Calculated properties

formula & symmetry & case & lab value & method & remark & result \\
\hline
hafnium palladium cobalt silicide HfPdCoSi$_{2}$ & #119 & - & - & WC & - & DOS within ~0.2 eV of E$_{F}$ 0.609 states/eV per atom \\
HfNbSn intermetallic & #107 & - & - & GGA-PBEsol & - & DOS within ~0.2 eV of E$_{F}$ 0.899 states/eV per atom; average Fermi velocity 2.575 10⁵ m/s; G$_{Hill}$ 68.43 GPa; polycrystalline Young's modulus (Hill) 176.9 GPa; elastic stiffness c11 195.4 GPa; elastic stiffness c12 132.7 GPa \\
titanium nickel silicide TiNi$_{2}$Si$_{2}$ & #127 & in the unit cell of MoNi$_{2}$Si$_{2}$ & - & LDA & - & DOS within ~0.2 eV of E$_{F}$ 0.616 states/eV per atom \\
Ba4AuGa & P4/mmm & - & - & WC & doubtful & DOS within ~0.2 eV of E$_{F}$ 0.968 states/eV per atom \\
cadmium tantalum nitride CdTaN$_{2}$ & #141 & - & - & r²SCAN & - & DOS within ~0.2 eV of E$_{F}$ 0.451 states/eV per atom \\
yttrium gold silicide YAu$_{2}$Si$_{2}$ & #139 & - & - & optPBE-vdW & - & DOS within ~0.2 eV of E$_{F}$ 0.255 states/eV per atom \\
Hf$_{2}$Zr$_{2}$CN$_{3}$ & #25 & in the unit cell of Hf$_{2}$Ti$_{2}$CN$_{3}$ & - & r²SCAN & - & DOS within ~0.2 eV of E$_{F}$ 0.267 states/eV per atom \\
Li3Te2 & P-3m1 & - & - & LDA & - & DOS within ~0.2 eV of E$_{F}$ 0.634 states/eV per atom \\
Hf$_{6}$CNO & #149 & -4.5% [1$\bar{1}$00] uniaxial strain & - & GGA-PBEsol & - & DOS within ~0.2 eV of E$_{F}$ 0.680 states/eV per atom; elastic strain energy 27.03 meV atom⁻¹; uniaxial stress (tension positive) -12.27 GPa \\
ZrIn$_{2}$Ga intermetallic & #123 & - & - & HSE06 & - & DOS within ~0.2 eV of E$_{F}$ 0.334 states/eV per atom; average Fermi velocity 7.186 10⁵ m/s \\
Pt$_6$VW & P$\bar{6}$m2 & - & - & HSE06 & - & DOS within ~0.2 eV of E$_{F}$ 0.254 states/eV per atom \\
Ca$_{2}$Os$_{2}$Ge$_{2}$C & #12 & - & - & GGA-PBEsol & - & DOS within ~0.2 eV of E$_{F}$ 0.352 states/eV per atom; G$_{Hill}$ 54.47 GPa; polycrystalline Young's modulus (Hill) 137.6 GPa; Voigt-Reuss-Hill Poisson ratio ν$_{VRH}$ 0.263; polycrystalline P-wave velocity 4.533 km s⁻¹; transverse sound velocity v$_{t}$ of the polycrystalline aggregate 2.570 km s⁻¹ \\
CrB-type TaB & - & under biaxial strain of +1.6% in the (001) plane, other dimensions fixed & - & TM & - & DOS within ~0.2 eV of E$_{F}$ 0.224 states/eV per atom; average Fermi velocity 6.329 10⁵ m/s; elastic strain energy 12.32 meV atom⁻¹; average in-plane normal stress (+ tensile, − compressive) 10.76 GPa \\
MgSn$_{2}$Bi$_{2}$ intermetallic & #36 & - & - & LDA & - & DOS within ~0.2 eV of E$_{F}$ 0.401 states/eV per atom \\
fct CoPt & - & +2% [001] uniaxial strain & CoPt (P4/mmm): ordered moment 1.7 μB (for Co, on a powder) & revTPSS & - & DOS within ~0.2 eV of E$_{F}$ 0.893 states/eV per atom; average Fermi velocity 4.371 10⁵ m/s; spin polarization around the Fermi energy -58.10 %; maximum atom-resolved spin moment 1.929 μB; elastic strain energy 3.698 meV atom⁻¹; uniaxial stress (tension positive) 4.683 GPa \\
PbSi3Ge4 & Pm & - & - & HLE17 & - & DOS within ~0.2 eV of E$_{F}$ 0.008 states/eV per atom \\